DFT results

quartz (silicon dioxide) (space group P3$_2$21) | HSE06@PBE | calculated band gap: 7.53 eV; vs experiment: band gap 8.9 eV (hexagonal, direct)
barium zinc oxysulfide(100) surface (space group Cmcm), 9.8 Å thick film | HSEsol | calculated band gap: 3.21 eV; vs experiment: bulk BaZnOS (Cmcm): optical gap 3.9 eV (give or take 0.3, at an unstated temperature, by diffuse-reflectance spectroscopy)